Computed values

ordered Ge0.125Si0.875 [Amm2, #38], on the lattice of SnSi7 by GFN1-xTB (tight binding) => calculated smallest direct gap 0.449 eV
wurtzite CuBr by r²SCAN0 => calculated smallest direct gap 3.120 eV [measured: CuBr (F-43m): band gap = 3.08 eV]
Pb2GeSe3 [P-3m1] by MACE-MPA-0 (machine-learned potential) => volume 27.5 Å³ per atom
NbV2MoO6 [R3] by DFT (PBEsol) (remark: doubtful) => lattice constant a 4.837 Å, lattice constant c 15.24 Å, density 6.239 g/cm³, mean distance to the nearest neighbour 2.005 Å
Ge3Si3N8 [P-6], -3% biaxial strain in the (0001) plane by DFT (PBEsol) (remark: doubtful) => energy relative to the unstrained cell 30.57 meV/atom
2H-SnS2 [P-3m1, #164], +1% uniaxial strain along [1-100], other dimensions held by HSE06 hybrid DFT => calculated smallest direct gap 2.288 eV [measured: unstrained SnS2 (CdI2 type, P-3m1): smallest direct gap = 2.88 eV (single crystal, forbidden direct transitions, optical absorption)]
neodymium sulfide NdS [Fm-3m, #225], -2.4% uniaxial strain along [001] by PBEsol+U => net moment 1.61 μB per atom
gallium telluride Ga2Te3 [Cc, #9] by HSE06@PBE (remark: doubtful) => calculated band gap 1.35 eV [measured: Ga2Te3 (sphalerite, F-43m): band gap = 1.35 eV (298 K)]
anatase-type ZrO2 [I41/amd], -3% biaxial strain in the (110) plane by DFT-LDA => energy relative to the unstrained cell 13.70 meV/atom, mean in-plane stress, positive in tension -5.284 GPa
ordered Sc0.25In0.25Al0.5N [I-4, #82] by DFT (PBE) => volume 12.8 Å³ per atom
sodium lanthanum zirconium oxide Na2La2Zr3O10 [I4/mmm, #139], on the lattice of Na2La2Ti3O10 by r2SCAN meta-GGA => mean distance to the nearest neighbour 2.020 Å, mean distance from the Zr site to its first shell of neighbours 1.969 Å
hafnium oxide HfO2 [P42/nmc, #137], at 8 GPa by PBE0@PBE => calculated smallest direct gap 7.310 eV [measured: HfO2 (monoclinic, P21/c) at ambient pressure: smallest direct gap = 5.61 eV (powder, 300 K, diffuse reflectance)]
NbMoS4, sheet, -0.75% uniaxial strain in its plane, at right angles to a shortest lattice vector by DFT (PBEsol) => density of states within about 0.2 eV of the Fermi level 0.488 states/eV per atom, energy relative to the unstrained cell 0.681 meV/atom, uniaxial stress, positive in tension -0.860 N/m
hafnium vanadium titanium oxide HfVTiO6 [P3m1, #156], at 10 GPa by HSE06 hybrid DFT => calculated band gap 0.00 eV
CoMnAs2 [Pmn21], at 8 GPa by LAK => density of states within about 0.2 eV of the Fermi level 0.391 states/eV per atom, spin polarisation near the Fermi level 19.26 %, largest spin moment on one atom 3.114 μB
gamma-Si3N4 by vdW-DF => volume 8.7 Å³ per atom [measured: Si3N4 (P63/m): volume = 10.39 Å³/atom (150 K, diffraction)]